{"compound": "cobalt blue (CoAl₂O₄)", "method": "AM05", "calculated largest energy gap near the Fermi level [eV]": 0.996, "calculated energy of the lowest unoccupied state relative to the highest occupied state [eV]": 0.523, "lab value": "CoAl2O4 (Fd-3m): band gap 3.9 eV (powder, nanostructure, diffuse reflectance)"}